At the DFT (PBE) level, ErHTe (P63/mmc) shows an E$_{form}$ of -1.07 eV per atom.
According to r²SCAN+rVV10, Cu$_2$Zn$_2$Al$_4$Te$_9$ (C2) has an E$_{form}$ of -0.47 eV per atom.
At the DFT (r2SCAN) level, TaMoN$_2$ (P6$_3$/mmc) shows an E$_{form}$ of -0.90 eV per atom.
At the DFT (r2SCAN) level, Rb$_2$TiIrO$_6$ (Cmc2$_1$) shows an E$_{form}$ of -1.86 eV per atom.
According to HSE06+D3, Cu2PdI4 (copper palladium iodide) (No. 2) (spin-paired calculation) has an E$_{form}$ of -0.24 eV per atom.
According to DFT (r2SCAN), Zn$_2$SiS$_4$ (Pmc2$_1$) has an E$_{form}$ of -0.88 eV per atom.
According to r²SCAN+rVV10, Tl$_2$SnTe$_2$ (Cm) (no spin) has an E$_{form}$ of -0.29 eV per atom.
At the DFT (r2SCAN) level, SrMgHgSn (F$\bar{4}$3m) shows an E$_{form}$ of -0.46 eV per atom.
According to DFT (r2SCAN), MgCu3Au6 (P4/mmm) has an E$_{form}$ of -0.19 eV per atom.
At the DFT (r2SCAN) level, Rb$_3$NiO$_2$ (P4$_2$/mnm) shows an E$_{form}$ of -1.11 eV per atom.
According to DFT (r2SCAN), sodium tantalate (NaTaO$_3$) (Fd$\bar{3}$m) has an E$_{form}$ of -2.79 eV per atom. In experiments on NaTaO3 (orthorhombic perovskite, Pnma), the formation enthalpy is -1378 kJ/mol, or -2.856 eV/atom (powder, 298 K, oxide melt solution calorimetry with thermochemical cycle).
At the DFT (r2SCAN) level, ScMg$_2$Cu (Cmcm) shows an E$_{form}$ of -0.11 eV per atom.